Calculated properties

* trigonal Ga8Te2Se5S (No. 156), under uniaxial strain of -1% in the [11-20] direction: PBE+D3(BJ) computed smallest direct gap 0.319 eV
* tetragonal KMgP (No. 129), biaxially strained by -1.5% in the (110) plane: GW (G0W0@PBE) computed smallest direct gap 2.913 eV
* orthorhombic CaPbHf2O6 (No. 25): HSE06@PBE computed smallest direct gap 4.688 eV
* orthorhombic InAlAsSb (No. 25): DFT-PBEsol computed smallest direct gap 0.177 eV
* InGa2Al3N6 (P3m1), -1% uniaxial strain along [0001]: PBE0@PBE computed smallest direct gap 3.139 eV
* SnGeSe2, sheet: DFT-HSE06 computed smallest direct gap 1.652 eV
* orthorhombic perovskite barium metatitanate, under 9 GPa: DFT-HSE06 computed smallest direct gap 3.695 eV; vs experimental value: BaTiO3 (tetragonal, P4mm) at ambient pressure: smallest direct gap 3.13 eV (single crystal, 298 K, from k^2 extrapolation, optical absorption edge)
* AsSbSTe2, atomically thin sheet: PBE+SOC computed smallest direct gap 0.805 eV
* rutile GeO2 (P42/mnm), at 12 GPa: GW (G0W0@PBE) computed smallest direct gap 4.810 eV; vs experimental value: GeO2 (rutile, P42/mnm) at ambient pressure: band gap 4.68 eV
* orthorhombic stannous selenide (SnSe) (No. 63), with the lattice vectors of PbSe: GLLB-SC computed smallest direct gap 1.003 eV; vs experimental value: unstrained SnSe (orthorhombic (GeS-type, Pnma)): smallest direct gap 1.07 eV (single crystal, 20 K, photoreflectance)
* orthorhombic B3Sb2As (No. 44), biaxially strained by -0.75% in the (001) plane: HSE06+D3(BJ) computed smallest direct gap 1.931 eV
* rocksalt caesium chloride (No. 225), under 3 GPa: GW (G0W0@LDA) computed smallest direct gap 7.720 eV; vs experimental value: CsCl (CsCl type, Pm-3m) at ambient pressure: band gap 8.3 eV (mostly low-temperature values)